DFT results

At the MACE-MPA-0 (machine-learned potential) level, CsCl-type MgRh shows an atomic volume of 15.4 Å³/atom. In the lab, it shows a volume of 14.88 Å³/atom (diffraction).